cubic Rb₂SiF₆ (space group #225), under uniaxial strain of +0.5% in the [001] direction
functional: PBE
remark: without LO-TO splitting
maximum zone-center phonon frequency (no LO-TO splitting): 686 cm^-1
observed: unstrained Rb2SiF6 (Fm-3m): highest zone-centre phonon = 732 cm⁻¹ (powder, infrared absorption in Nujol mull)

CuPt-ordered GaAlAs2 (space group R3m), at 1.5 GPa
functional: PBE
remark: without LO-TO splitting
maximum zone-center phonon frequency (no LO-TO splitting): 358 cm^-1

WTaGe (space group #156)
functional: PET-OMAD-S (machine-learned potential)
remark: without LO-TO splitting
maximum zone-center phonon frequency (no LO-TO splitting): 224 cm^-1

beta-NaS
functional: PBEsol
remark: without LO-TO splitting
maximum zone-center phonon frequency (no LO-TO splitting): 441 cm^-1
observed: highest zone-centre phonon = 450 cm⁻¹ (powder, Raman)

skutterudite RhSb₃
functional: r2SCAN
remark: without LO-TO splitting
maximum zone-center phonon frequency (no LO-TO splitting): 227 cm^-1

CdTe₂ (space group #205)
functional: PBEsol
remark: without LO-TO splitting
maximum zone-center phonon frequency (no LO-TO splitting): 177 cm^-1

BiCd₂ (space group #69)
functional: MACE-MPA-0 (machine-learned potential)
remark: doubtful: it relaxed to a cell whose proportions differ from the given one's by over 8%; without LO-TO splitting
maximum zone-center phonon frequency (no LO-TO splitting): 93 cm^-1

cubic Cs3Sb (space group Fm-3m), +2.4% biaxial strain in the (110) plane, other dimensions held
functional: PET-OMAD-S (machine-learned potential)
remark: without LO-TO splitting
maximum zone-center phonon frequency (no LO-TO splitting): 71 cm^-1

C (space group Fd-3m), +1% biaxial strain in the (001) plane
functional: PBEsol+D3(BJ)
remark: without LO-TO splitting
maximum zone-center phonon frequency (no LO-TO splitting): 1304 cm^-1
observed: unstrained C (diamond, Fd-3m): highest zone-centre phonon = 1332.3 cm⁻¹ (Raman)

Ti₃SnBa₂O₉ (space group #123)
functional: MACE-MPA-0+D3(BJ) (machine-learned potential)
remark: without LO-TO splitting
maximum zone-center phonon frequency (no LO-TO splitting): 695 cm^-1

Co₇Mn (space group #123)
functional: MEAM (force field)
remark: without LO-TO splitting
maximum zone-center phonon frequency (no LO-TO splitting): 262 cm^-1

Al₃Sc₂Y₃N₈ (space group #8)
functional: PET-OMat-S (machine-learned potential)
remark: without LO-TO splitting
maximum zone-center phonon frequency (no LO-TO splitting): 724 cm^-1

SiGe (space group #166)
functional: MACE-MPA-0 (machine-learned potential)
remark: without LO-TO splitting
maximum zone-center phonon frequency (no LO-TO splitting): 401 cm^-1
observed: Si0.5Ge0.5 (diamond-type random alloy, Fd-3m): highest zone-centre phonon = 490 cm⁻¹ (film, 300 K, Raman scattering)

Al₂NP (space group #160), -1.2% (0001) biaxial strain
functional: PET-OMat-S+D3(BJ) (machine-learned potential)
remark: without LO-TO splitting
maximum zone-center phonon frequency (no LO-TO splitting): 655 cm^-1

TaNb2CN2 (space group P-6m2)
functional: MACE-MPA-0 (machine-learned potential)
remark: without LO-TO splitting
maximum zone-center phonon frequency (no LO-TO splitting): 489 cm^-1

Al₂Ni (space group #139), +6.75% shear deformation between [001] and [100]
functional: r2SCAN
remark: without LO-TO splitting
maximum zone-center phonon frequency (no LO-TO splitting): 457 cm^-1